epsilon-In2S3: theory against experiment

Lattice constant a
- calculated, DFT-PBEsol: 6.568 Å
- calculated, DFT (LDA): 6.524 Å
- calculated, DFT-HSE06: 6.587 Å
- calculated, DFT-r2SCAN: 6.602 Å
- calculated, DFT-PBE: 6.663 Å
- expt.: 6.561 Å (diffraction)

Volume
- calculated, SevenNet-l3i5+D3(BJ) (machine-learned potential): 22.19 Å³/atom
- calculated, revPBE+D3(BJ): 21.93 Å³/atom
- calculated, BLYP: 24.82 Å³/atom
- calculated, r2SCAN+D4: 22.08 Å³/atom
- calculated, DFT-r2SCAN: 22.3 Å³/atom
- calculated, HSEsol: 21.54 Å³/atom
- calculated, PET-OMAD-S+D3(BJ) (machine-learned potential): 21.38 Å³/atom
- calculated, DFT-HSE06: 22.11 Å³/atom
- calculated, r2SCAN+rVV10: 22.05 Å³/atom
- calculated, revPBE+D3: 22.39 Å³/atom
- calculated, DFT-PBE: 22.93 Å³/atom
- calculated, DFT-PBEsol: 21.96 Å³/atom
- calculated, DFT (LDA): 21.47 Å³/atom
- calculated, PBEsol+D3(BJ): 21.85 Å³/atom
- expt.: 21.83 Å³/atom (diffraction)

Lattice constant c
- calculated, DFT-r2SCAN: 17.73 Å
- calculated, DFT-PBE: 17.89 Å
- calculated, DFT-PBEsol: 17.6 Å
- calculated, DFT (LDA): 17.47 Å
- calculated, DFT-HSE06: 17.67 Å
- expt.: 17.57 Å (diffraction)